1. BiNbC2 (P63mc): PET-OMAD-S+D3(BJ) (machine-learned potential) (remark: doubtful: it relaxed to a cell whose proportions differ from the given one's by over 8%) mean atomic volume 17 Å3/atom
2. ZrSiO$_4$ (P2, no. 3): SevenNet-l3i5 (machine-learned potential) mean atomic volume 19 Å3/atom [expt.: ZrSiO4 (I41/amd): volume 10.90 Å³/atom (diffraction)]